Computed values

1. Ge2MoN4 (P63/mmc): r2SCAN meta-GGA formation energy -0.3 eV per atom
2. O4 Sn2 Ti1 (#135): r²SCAN+U formation energy -2.2 eV per atom
3. As4 Cs4 Ni1 Pt1 (#12): HSE06 hybrid DFT formation energy -0.6 eV per atom
4. Bi4 Na1 S7 (#166): r²SCAN+rVV10 formation energy -0.5 eV per atom
5. Co1 Fe1 Zr1 (#74): r2SCAN meta-GGA formation energy -0.2 eV per atom
6. Na2ScSbTe4 (P2/m): r²SCAN+rVV10 formation energy -1.0 eV per atom
7. As1 Au1 Sn1 Te1 (#160): r²SCAN+rVV10 formation energy 0.0 eV per atom
8. Ca2 O7 Sn2 Zn1 (#36): r²SCAN+rVV10 formation energy -2.3 eV per atom
9. As1 Cu1 F6 N2 (#33): r²SCAN+rVV10 formation energy -1.7 eV per atom
10. rhombohedral BN: r²SCAN+D4 formation energy -1.4 eV per atom; vs experimental value: formation enthalpy -247.6 kJ/mol, or -1.283 eV/atom (r-BN (rhombohedral), 298 K, derived from measured w-BN to r-BN transformation enthalpy, transformation enthalpy calorimetry)
11. Mg2Ti5N8 (C2/m): r2SCAN meta-GGA formation energy -1.6 eV per atom
12. Cd1 F2 H6 N2 (#12): r²SCAN+D4 formation energy -1.0 eV per atom
13. AgAl(AsO4)F (C2/c): r²SCAN+rVV10 formation energy -2.0 eV per atom
14. Al2 S4 Sn1 (#97): r2SCAN meta-GGA formation energy -1.0 eV per atom
15. CoPd2Pt2 (P2/m): r2SCAN meta-GGA formation energy -0.1 eV per atom
16. Al1 Li1 Mg2 Te4 (#31), non-spin-polarized: r²SCAN+rVV10 formation energy -0.9 eV per atom
17. In7Ga16SbN24 (Pm): HSE06 hybrid DFT formation energy -0.3 eV per atom
18. Al3 Fe1 Mn3 Zn1 (#99): r2SCAN meta-GGA formation energy -0.2 eV per atom
19. tetragonal SiS2 (I-42d): r2SCAN meta-GGA formation energy -0.7 eV per atom; vs experimental value: SiS2 (Ibam): formation enthalpy -250 kJ/mol (298 K, thermochemical tables)
20. Be1 Co3 Hf2 (#166): r2SCAN meta-GGA formation energy -0.3 eV per atom
21. B2 Bi1 O6 Y1 (#148): r2SCAN meta-GGA formation energy -2.7 eV per atom
22. Be1 Ge3 Hf2 Se1 (#129): r2SCAN meta-GGA formation energy -0.7 eV per atom
23. NbFeAs (F-43m): r2SCAN meta-GGA formation energy -0.4 eV per atom
24. Ca1 H4 Rb2 (#139): r2SCAN meta-GGA formation energy -0.4 eV per atom
25. Co3Ir5 (C2/c): r2SCAN meta-GGA formation energy 0.0 eV per atom
26. CoPd (R-3m): r2SCAN meta-GGA formation energy 0.1 eV per atom
27. As6 O26 Sr10 (#174): r²SCAN+rVV10 formation energy -2.5 eV per atom
28. O2 S1 Sb1 Sc1 (#62): HSE06+D3 formation energy -2.1 eV per atom
29. Ta2RuPtAlSb (R3m): r2SCAN meta-GGA formation energy -0.6 eV per atom
30. Ni5Zn2B2As (P4/mbm): r2SCAN meta-GGA formation energy -0.2 eV per atom
31. Bi1 Mg3 Rh3 (#166): r2SCAN meta-GGA formation energy -0.4 eV per atom
32. Mo2 N6 W3 (#193): r2SCAN meta-GGA formation energy -0.5 eV per atom